When bulk HfS2 (P-3m1) is measured, the band gap is 1.9 eV. According to r²SCAN+rVV10, a sheet of CdI2-type hafnium disulphide (3 monolayers) has a calculated band gap of 1.43 eV. At the rVV10 level, a neutral Ge monovacancy (V_{Ge}) in GeSe (germanium monoselenide) (Pnma) (in-plane strain: +2% biaxial, plane: (100), cell size: 32 atoms, μ_Se at the Se-rich limit) shows a formation energy of 1.24 eV. At the rev-vdW-DF2 level, a neutral As-on-Ge antisite defect (As_{Ge}) (site 2 of 2) in Ge₂SbAsTe₅ (P3m1) (supercell of 36 atoms) shows a mean outward shift of the defect site's first shell of neighbours of -0.023 Å and a largest shift of a host atom of 0.083 Å. At the PBEsol level, a sheet of ordered MoSe₀.₅S₁.₅ shows an electron effective mass of 0.50 m_e. At the PBEsol level, neutral interstitial Zr (Zrᵢ) in zinc blende zirconium monocarbide (C-rich limit, 32-atom supercell) (remark: doubtful: it includes the strain energy of another functional's geometry) shows a formation energy of 3.44 eV. At the AM05 level, a neutral Cs monovacancy (V_{Cs}) in CsCl-type cesium hydride (Cs-rich limit, 32-atom supercell) (remark: doubtful: it includes the strain energy of another functional's geometry) shows a formation energy of 2.23 eV. According to optB88-vdW, the ordered PbS₀.₅Se₀.₅(112̄0) surface (P3m1) (4.2 Å slab) has an ionization potential of 4.85 eV. According to PBE+D3(BJ), Ca₁₂SiGe₃O₄ (Pmm2) has a formation energy of -1.60 eV/atom. Experimentally, SiC (F-43m) has a = 4.36 Å (3C, 298 K). At the PBEsol level, beta-silicon carbide shows a lattice constant a of 4.364 Å. Experiment gives ZnS (10-layer polytype, P63mc) a volume of 19.76 Å³/atom (diffraction). At the r2SCAN level, 6H-zinc(II) sulfide shows a volume of 19.6 Å³/atom. According to r2SCAN, a Ga-for-Zn substitution (Ga_{Zn}) (next to 3 S and 1 Se) in ordered ZnS₀.₅Se₀.₅ (P3m1) (sublattice concentration 1/18) has a net spin moment of the cell of 0.926 μB and a largest spin moment on one atom of 0.219 μB. At the PBE level, a neutral Sb vacancy (site 2 of 2) in a sheet of GeSb2Te4 (28-atom cell) shows a height between the outermost atoms of 11.10 Å, a mean outward shift of the defect site's first shell of neighbours of -0.059 Å and a largest shift of a host atom of 0.236 Å. At the PET-MAD-S 1.6 (machine-learned potential) level, the (010) surface of PtCu3 (C2/m) (8.1 Å film) shows a surface energy of 1.97 J/m2. According to r2SCAN, the AgNiAl(110) surface (I4mm) (4.2 Å slab) has a work function of 4.40 eV. At the r2SCAN level, a Ti-for-Hf substitution (Ti_{Hf}) in MoSi2-type Hf₂Cu (sublattice concentration 1/18) shows a density of states within about 0.4 eV of the Fermi level of 0.554 states/eV per atom. According to PBEsol, the (100) surface of K5Cl3Br2 (Immm) (9.0 Å film) has an ionization potential of 5.75 eV.